C15 GdFe$_2$ by r2SCAN+D3 → net moment 1.12 μB per atom [experiment: saturation moment per atom = 1.2 μB (C15 Laves (MgCu2 type))]
cubic MnPd (space group Pm$\bar{3}$m, cubic) by optB86b-vdW (remark: in its own antiferromagnetic order) → net moment 0.00 μB per atom
tetragonal thulium nickel borocarbide (space group No. 139) by revTPSS (remark: 4f moments left out) → net moment 0.00 μB per atom
spinel mercury chromium sulfide by rev-vdW-DF2 → net moment 0.86 μB per atom [experiment: saturation moment per atom = 0.78 μB (spinel, in a saturating field, metamagnetic, spiral order in zero field)]
marcasite-type chromium diantimonide by HSEsol (remark: in its own antiferromagnetic order) → net moment 0.00 μB per atom [experiment: CrSb2 (I4/mcm): saturation moment per atom = 0.4 μB (saturation moment)]
cubic niobium monocarbide by PBE0 → net moment 0.00 μB per atom
hexagonal Gd$_5$Si$_3$ (space group P6$_3$/mcm, hexagonal) by BLYP → net moment 4.52 μB per atom
ilmenite nickel(II) titanate (space group R$\bar{3}$, rhombohedral) by RPBE (remark: in its own antiferromagnetic order) → net moment 0.00 μB per atom [experiment: saturation moment per atom = 0.446 μB (in a saturating field, 1.5 K, pulsed-field magnetisation)]
triclinic K$_2$Mn(SO$_4$)$_2$·2H$_2$O (space group P$\bar{1}$, triclinic) by r2SCAN+D4 (remark: in its own antiferromagnetic order) → net moment 0.00 μB per atom
covellite CuS (space group P63/mmc) by DFT (LDA) → net moment 0.00 μB per atom
rhombohedral CuSiO$_3$·H$_2$O (space group R$\bar{3}$, rhombohedral) by vdW-DF-cx (remark: in its own antiferromagnetic order) → net moment 0.00 μB per atom
hexagonal YCo$_3$B$_2$ (space group P6/mmm, hexagonal) by vdW-DF3-opt2 → net moment 0.00 μB per atom
monoclinic LaVI$_5$O$_{16}$ (space group P2$_1$/c, monoclinic) by SCAN → net moment 0.04 μB per atom
cubic tricobalt tetroxide (Co$_3$O$_4$) (space group Fd$\bar{3}$m, cubic) by revPBE (remark: in its own antiferromagnetic order) → net moment 0.00 μB per atom
XA-type Fe$_2$CoSi by revTPSS → net moment 1.25 μB per atom [experiment: saturation moment per atom = 1.248 μB (inverse Heusler Xa (Hg2CuTi type))]
B20 MnSi (space group P213) by rVV10 → net moment 0.48 μB per atom [experiment: saturation moment per atom = 0.2 μB (cubic B20, single crystal, SQUID magnetometry)]
hexagonal Ce$_3$Al by vdW-DF2 → net moment 0.84 μB per atom
santarosaite (copper metaborate) by r2SCAN+D3 → net moment 0.10 μB per atom
orthorhombic titanium oxybromide (TiOBr) (space group Pmmn, orthorhombic) by PBE+D3 → net moment 0.00 μB per atom
szomolnokite (FeSO$_4$·H$_2$O) (space group C2/c, monoclinic) by DFT (LDA) (remark: in its own antiferromagnetic order) → net moment 0.00 μB per atom
perovskite sodium manganese trifluoride by revPBE+D3 (remark: in its own antiferromagnetic order) → net moment 0.00 μB per atom
rhombohedral cobalt(II) titanate (CoTiO$_3$) (space group R$\bar{3}$, rhombohedral) by DFT-PBE (remark: in its own antiferromagnetic order) → net moment 0.00 μB per atom
full-Heusler Co$_2$VGa by LAK (remark: in its own antiferromagnetic order) → net moment 0.00 μB per atom [experiment: saturation moment per atom = 0.487 μB (L2_1)]
hexagonal YMO (space group P6$_3$cm, hexagonal) by DFT-PBE (remark: in its own antiferromagnetic order) → net moment 0.00 μB per atom [experiment: YMnO3 (hexagonal, P63cm): saturation moment per atom = 0.04 μB (in a saturating field, average per Mn over oxygen-deficient strained film on Al2O3 with coexisting ferromagnetic and antiferromagnetic regions, SQUID magnetometry)]
MnPS3 (space group C2/m) by PBE0 (remark: in its own antiferromagnetic order) → net moment 0.00 μB per atom
C15 LaPt2 (space group Fd-3m) by DFT (r2SCAN) → net moment 0.00 μB per atom
tetragonal Cr$_5$Ge$_3$ (space group I4/mcm, tetragonal) by vdW-DF2 → net moment 0.01 μB per atom
orthorhombic YGa (space group Cmcm, orthorhombic) by RPBE → net moment 0.00 μB per atom
Nb3Au (space group Pm-3n) by r2SCAN+rVV10 → net moment 0.15 μB per atom
skutterudite CeRu₄P₁₂ by r2SCAN+D3 (remark: in its own antiferromagnetic order) → net moment 0.00 μB per atom
B2 nickel titanium (space group Pm$\bar{3}$m, cubic) by r2SCANh → net moment 0.99 μB per atom
AlB2-type chromium diboride by revPBE (remark: in its own antiferromagnetic order) → net moment 0.00 μB per atom